Calculated properties

When PdHf$_{2}$ in I4/mmm is calculated with DFT (r2SCAN) (remark: without LO-TO splitting), the top zone-centre optical mode is 175 cm⁻¹. We ran DFT (r2SCAN) on Pb$_{2}$InN in P6$_{3}$/mmc (remark: doubtful: it includes the strain energy of another functional's geometry) and found that its ΔH$_{f}$ is 0.35 eV per atom. When Sn$_{2}$In$_{3}$ in Fmmm is calculated with DFT (LDA), the average volume per atom is 25.6 Å^3/atom. We ran PET-OMAD-S (machine-learned potential) on Nb2AlC MAX phase in P63/mmc and found that its average volume per atom is 14.3 Å^3/atom. We ran GFN1-xTB (tight binding) on diamond cubic Si in Fd-3m and found that its average volume per atom is 22.0 Å^3/atom. Experimentally, it has a volume of 20.02 Å³/atom (298 K, diffraction). We ran DFT (PBEsol) on Zn$_{2}$Mg$_{2}$SeTe$_{3}$ in Pm and found that its average electron effective mass is 0.11 mₑ. We ran DFT (PBE) on BaSr2P2O8 in R-3m (+4.5% biaxial strain in the (0001) plane) and found that its m$_{h}$* (harmonic average over directions) is 2.250 mₑ, its energy difference ΔE with respect to the unstrained lattice is 22.19 meV/atom and its mean in-plane stress (negative in compression) is 5.524 GPa. We ran WC on cubic GeTe and found that its computed E$_{g}$ (direct) is 0.175 eV. When Mo$_{3}$TaC$_{4}$ in Pm-3m (at the lattice parameters of TaTi$_{3}$C$_{4}$) is calculated with DFT (PBEsol), the bulk modulus K is 387 GPa. We ran DFT (PBEsol) on a free-standing 2D crystal of MoTe$_{2}$ (uniaxially strained in-plane by -1.6%, normal to a shortest lattice vector) and found that its ionization energy is 4.91 eV. We ran DFT (PBE) on BaCaTi$_{2}$O$_{6}$ in Imm2 and found that its computed VBM–CBM gap is 2.25 eV. We ran hybrid DFT (HSE06) on Nb$_{2}$AlScO$_{8}$ in Cm (at the lattice parameters of LuAlNb$_{2}$O$_{8}$) and found that its computed E$_{g}$ (direct) is 5.237 eV. When Na$_{3}$SbO$_{3}$ in I-43m (at p = 9 GPa) is calculated with DFT (PBE), the average volume per atom is 13.6 Å^3/atom. We ran AM05 on CaBAs in C2/m (biaxial ε$_{∥}$ = -1.2%, (001) plane) and found that its DOS within ~0.2 eV of E$_{F}$ is 0.735 states/eV per atom. We ran DFT (PBEsol) on PbMg$_{2}$ in Fm-3m (remark: without LO-TO splitting) and found that its top zone-centre optical mode is 204 cm⁻¹. When C15 Zn$_{2}$Mg is calculated with vdW-DF, the ΔH$_{f}$ is -0.15 eV per atom. When Zn2Mg (Zn2Mg type (C14), P63/mmc) is measured, the formation enthalpy is -32.7 kJ/mol (298 K). We ran DFT (PBE) on RuHfSi in F-43m (at the lattice parameters of HfCoSi) and found that its DOS within ~0.2 eV of E$_{F}$ is 1.208 states/eV per atom and its mean Fermi speed is 3.180 10⁵ m/s. When Sn$_{4}$Mn$_{3}$CaO$_{12}$ in Im-3 is calculated with PBE+U, the largest local magnetic moment (spin contribution) is 4.620 μ_B. We ran GFN1-xTB (tight binding) on Pt$_{2}$SnTiS$_{8}$ in C2/m (remark: doubtful: it relaxed to a cell whose proportions differ from the given one's by over 8%) and found that its frequency of the lowest Γ-point optical mode (negative values denote imaginary frequencies) is -112.1 cm⁻¹. We ran DFT (PBEsol) on Zn$_{2}$CdSeTe$_{2}$ in Cm (biaxial ε$_{∥}$ = +2.4%, (010) plane) and found that its average volume per atom is 28.6 Å^3/atom. When orthorhombic CsPbBr3 in Pnma (+2.4% biaxial strain in the (001) plane) is calculated with PET-OMAD-S (machine-learned potential), the average volume per atom is 37.7 Å^3/atom. Experiment gives unstrained CsPbBr3 (Pnma) a volume of 39.66 Å³/atom (293 K, diffraction). We ran DFT (PBE) on Ga$_{4}$SeS$_{3}$ in Pm (remark: doubtful: it relaxed to a cell whose proportions differ from the given one's by over 8%) and found that its m$_{h}$* (harmonic average over directions) is 0.747 mₑ. We ran MACE-MPA-0 (machine-learned potential) on TiCrO4 in Pmn21 (+1.5% shear strain between [010] and [001]) and found that its energy difference ΔE with respect to the unstrained lattice is 0.455 meV/atom and its shear stress τ is 0.846 GPa. When δ-MoN in P63mc (+1.5% biaxial strain in the (0001) plane) is calculated with DFT (PBE), the DOS within ~0.4 eV of E$_{F}$ is 0.378 states/eV per atom.